First-principles data

With DFT-r2SCAN, we obtain for PdNi7Ge4 (space group Pm) an a of 5.158 angstrom, a unit-cell edge length b of 3.815 angstrom and a c-axis length of 7.337 angstrom.
With MACE-MPA-0 (machine-learned potential), we obtain for a neutral S vacancy in Co3Sn2S2 (space group R-3m) (28-atom cell, from the pure elements) a defect formation enthalpy ΔHf of 2.30 eV.
With AM05, we obtain for Ru3Ga2Al (space group Cmmm) a DOS within ~0.2 eV of EF of 0.850 states/eV per atom.
Calculations on Te (space group P3121) with DFT-HSE06 yield a calculated band gap of 0.78 eV. Measurements on it find a band gap of 0.34 eV (hexagonal).
Calculations on a neutral Zn-on-Ni antisite (site 1 of 2) in Ni4ZnO5 (space group C2/m) (30-atom cell) with HSE12s (remark: not the ground state) yield a calculated largest gap near EF of 3.871 eV, a calculated E_LUMO − E_HOMO of 3.871 eV, a net spin magnetization integrated over the cell of 22 μ_B and a maximum site-projected spin moment of 1.803 μ_B.
Calculations on HgPF6Br (space group P1) with r²SCAN+D3(BJ) yield a volume of 15.6 Å^3/atom.
Calculations on stannite Cu2CdGeTe4 with DFT-HSE06 yield a calculated E_LUMO − E_HOMO of 0.684 eV.
With WC, we obtain for a (001) slab of ordered PbS0.25Se0.75 (space group P21/m) (12.1 Å thick layer) a VBM depth below vacuum of 4.50 eV.
With DFT-r2SCAN, we obtain for Ga3PAs2 (space group C222) a calculated largest gap near EF of 1.383 eV and a calculated E_LUMO − E_HOMO of 1.383 eV.
Calculations on a (110) slab of SrLa2 (space group I4/mmm) (5.3 Å thick layer) with AM05 yield a γ_surf of 0.78 J m⁻².
Calculations on ordered Hg0.2Zn0.5Cd0.3S0.2Te0.8 (space group P1) with GAM yield a CBM effective mass of 0.05 m_e.
Calculations on Cr incorporated on the Mn sublattice in TiVWMn (space group F-43m) (on 1 of 8 sublattice sites) with DFT-PBEsol yield a substitution energy E_sub of 0.45 eV.
Calculations on Pb incorporated on the Sb sublattice (4-fold site) in Sr2Ag4BiSb3 (space group P-4m2) (on 1 of 12 sublattice sites) with DFT-r2SCAN (remark: doubtful) yield a substitution energy E_sub of 0.07 eV.
With DFT-HSE06, we obtain for neutral H at an interstitial site in Ba2Sr2Pd (space group P4/mmm) (30-atom simulation cell, with respect to the elemental phases) (remark: doubtful: it includes the strain energy of another functional's geometry) a defect formation enthalpy ΔHf of -0.53 eV.
With DFT-HSE06, we obtain for Sb incorporated on the Ti sublattice in Ba3HfTi2O9 (space group P-3m1) (on 1 of 6 sublattice sites) a calculated largest gap near EF of 3.652 eV, a calculated E_LUMO − E_HOMO of 0.000 eV, a net spin magnetization integrated over the cell of 1 μ_B and a maximum site-projected spin moment of 0.235 μ_B.
Calculations on Pt6Ni5Al (space group C2/m) with DFT-PBEsol yield a DOS within ~0.4 eV of EF of 1.319 states/eV per atom, a spin polarization near EF of -31.38 %, a Hill-averaged shear modulus GH of 97.07 GPa, a Hill Young's modulus EH of 257.0 GPa, a maximum site-projected spin moment of 0.623 μ_B and a ν_VRH of 0.324.
With DFT-r2SCAN, we obtain for a neutral vacancy on the Rh sublattice in TiRh4Al3 (space group P4/mmm) (supercell size: 32 atoms) an average outward relaxation of the first-neighbor shell around the defect of -0.088 angstrom and a maximum host-atom displacement of 0.114 angstrom.
Calculations on Y2Au3Zn4Al (space group C222) with SG4 yield a DOS within ~0.4 eV of EF of 0.470 states/eV per atom.
With BEEF-vdW, we obtain for As incorporated on the S sublattice (next to 3 Mo) in TiMo3S2Se6 (space group Cm) (on 1 of 4 sublattice sites) (remark: doubtful: it includes the strain energy of another functional's geometry) a substitution energy E_sub of 1.75 eV.
Calculations on the (100) surface of CsBeF3 (space group P212121) (7.2 Å film) with sX-LDA yield a calculated band gap of 8.56 eV.
Calculations on LaZrAs (space group P4/nmm) with DFT-r2SCAN yield an a of 4.238 angstrom and a c-axis length of 8.316 angstrom.
With rVV10, we obtain for Sb incorporated on the Po sublattice (site 1 of 3) in Tl2Po (space group P3) (11.1% Sb doping) (remark: doubtful: the moment doesn't fit the electron count, so bands are partly filled on this k-mesh) a net spin magnetization integrated over the cell of 0.617 μ_B and a maximum site-projected spin moment of 0.140 μ_B.
With r²SCAN+SOC, we obtain for Na incorporated on the Nb sublattice in A15 Nb3Ge (on 1 of 24 sublattice sites) a substitution energy E_sub of 2.17 eV.
With PBEsol+DMFT, we obtain for Ag2CrGaF8 (space group Cmmm) a max. long-lived d moment (PM state) of 2.942 μ_B and a largest instantaneous d-shell magnetic moment of 3.021 μ_B.
Calculations on Mg incorporated on the Cu sublattice in CuAl2O4 (space group I41/amd) (on 1 of 4 sublattice sites) with DFT-PBEsol yield a substitution energy E_sub of -5.07 eV.
Calculations on SrCa2Mg2Ga2 (space group R-3m) with DFT-r2SCAN yield a DOS within ~0.2 eV of EF of 0.353 states/eV per atom.
With HSE06+D3(BJ), we obtain for a 2D sheet of HfSeTe (space group Pm) (1 monolayer) (remark: doubtful) a CBM depth below vacuum of 4.74 eV.
Calculations on Pt2AgZn2 (space group P4/mbm) with r²SCAN+SOC yield a volume of 15.5 Å^3/atom.
With DFT-r2SCAN, we obtain for a neutral vacancy on the N sublattice (site 2 of 2) in Ta5C2N3 (space group P-6m2) (40-atom simulation cell, with respect to the elemental phases) a defect formation enthalpy ΔHf of 4.65 eV.
Calculations on a (110) slab of SbPS4 (space group C2221) (5.4 Å thick layer) with DFT-HSE06 yield a nearest-neighbor distance averaged over all atoms of 2.102 angstrom, a distance between the top and bottom atomic planes of the slab of 3.635 angstrom and a closest atom–atom distance of 1.940 angstrom.
With DFT-HSE06, we obtain for a (001) slab of anti-B-sesquioxide-type Mg3N2 (space group C2/m) (10.6 Å thick layer) a calculated direct band gap of 0.456 eV. Measurements on bulk Mg3N2 (Ia-3) find a band gap of 2.8 eV.
With DFT-HSE06, we obtain for Ge incorporated on the Al sublattice in LaYGaAl (space group F-43m) (on 1 of 16 sublattice sites) a substitution energy E_sub of -0.59 eV.